Simulation summary

With hybrid DFT (HSE06), we obtain for Er(OH)Se (space group P21/m) (remark: 4f levels left out) a theoretical energy gap of 3.07 eV.
With r2SCAN0, we obtain for Ba15Hf16SnO48 (space group R3m) (spin polarization neglected) a theoretical energy gap of 5.67 eV.
With hybrid DFT (HSE06), we obtain for barium pyrovanadate (space group P-1) a theoretical energy gap of 5.24 eV. In the lab, it shows a band gap of 3.09 eV (powder, UV-visible absorption edge).
Calculations on chalcopyrite-ordered Ga2SbAs with HSE06+D3 yield a theoretical energy gap of 1.28 eV. In the lab, GaAs0.5Sb0.5 (alloy, F-43m) shows a band gap of 0.81 eV.
With hybrid DFT (HSE06), we obtain for BiScTe3 (space group R3m) a theoretical energy gap of 1.54 eV.
With G0W0 with spin-orbit coupling, we obtain for Zn3Se2S (space group Cc) a theoretical energy gap of 2.92 eV.
Calculations on AuGe4 (space group Ccce) with DFT (r2SCAN) yield a theoretical energy gap of 0.00 eV.
Calculations on InGeO3 (space group P-31m) with DFT (r2SCAN) yield a theoretical energy gap of 1.88 eV.
With hybrid DFT (HSE06), we obtain for alpha-lanthanum sulfide a theoretical energy gap of 1.74 eV. Measurements on La2S3 (phase not stated) find a band gap of 3.0 eV.
With GW (G0W0 from r2SCAN), we obtain for Sr2(O2)F2 (space group C2/m) (start: r²SCAN) a theoretical energy gap of 6.60 eV.
With DFT (r2SCAN), we obtain for RuPt15B16 (space group Cm) a theoretical energy gap of 0.00 eV.
Calculations on VSiO3 (space group C2/c) with r2SCAN+U yield a theoretical energy gap of 2.54 eV.
Calculations on AlGeO3 (space group P-31m) with evGW0 yield a theoretical energy gap of 6.55 eV.
With hybrid DFT (HSE06), we obtain for neodymium hydroxychloride (space group P21/m) (remark: 4f levels left out) a theoretical energy gap of 6.45 eV.
With DD-r2SCANH with spin-orbit coupling, we obtain for Cd4Te2SeS (space group I-42m) a theoretical energy gap of 1.47 eV.
Calculations on Ca26ZnO27 (space group Fm-3m) with r2SCAN0 yield a theoretical energy gap of 6.51 eV.
With hybrid DFT (HSE06), we obtain for BaAu2S2 (space group I41/amd) a theoretical energy gap of 2.47 eV. As measured, it has an optical gap of 2.49 eV (at an unstated temperature).
With hybrid DFT (HSE06), we obtain for SrYGa3O7 (space group Cmm2) a theoretical energy gap of 4.96 eV.
Calculations on 2H delafossite copper aluminum oxide with r2SCAN+rVV10 yield a theoretical energy gap of 2.27 eV.
With hybrid DFT (HSE06), we obtain for CaBe2N2 (space group I4/mcm) a theoretical energy gap of 3.71 eV.
Calculations on ZrRhCu2 (space group Pmmn) with DFT (r2SCAN) yield a theoretical energy gap of 0.00 eV.
Calculations on Zn2TeSe (space group I-42d) with G0W0 with spin-orbit coupling yield a theoretical energy gap of 2.38 eV. In experiments on ZnSe0.5Te0.5 (alloy, F-43m), the band gap is 2.3 eV.
With r2SCANh, we obtain for Zn15TlSi16As16P16 (space group C2) a theoretical energy gap of 0.00 eV.
With hybrid DFT (HSE06), we obtain for CaMg2As2 (space group P-3m1) a theoretical energy gap of 1.91 eV.